compound & space group & case & functional & remark & result & expt. \\
\hline
lithium nitrate & R-3c & - & hybrid DFT (HSE06) & - & theoretical smallest direct band-gap energy E_g,dir 5.67 eV & - \\
monoclinic molybdenum dioxide & P21/c & - & vdW-DF-cx & - & spin magnetic moment of Mo 0.00 μB & - \\
AuCu3-type LuPt3 & - & - & RPBE & - & heat of formation -1.00 eV atom⁻¹ & - \\
2H-tin disulfide & - & - & revPBE & it relaxed far from the starting structure & frequency of the highest optical mode at Γ with LO–TO splitting 338 cm^-1 & - \\
RbBi2 & Fd-3m & - & BEEF-vdW & - & mean atomic volume 39.3 A^3/atom & - \\
scheelite-type lead molybdate & - & - & DFT (PBE) & - & total (electronic + ionic) dielectric constant 37.7 & static permittivity = 34 (along a) \\
monoclinic copper germanium sulfide & - & using the r²SCAN-relaxed structure & r2SCAN with independent particles and HSE06's gap, where absorption reaches 1 per μm & - & theoretical optical bandgap 1.24 eV & band gap = 1.65 eV (powder, 295 K, quantum-efficiency edge) \\
tetragonal BaTiO3 & P4mm & - & HSE06+D3, Reuss's bound, as under hydrostatic pressure & - & compression modulus 138 GPa & bulk modulus = 177 GPa (tetragonal, polycrystal, 293 K) \\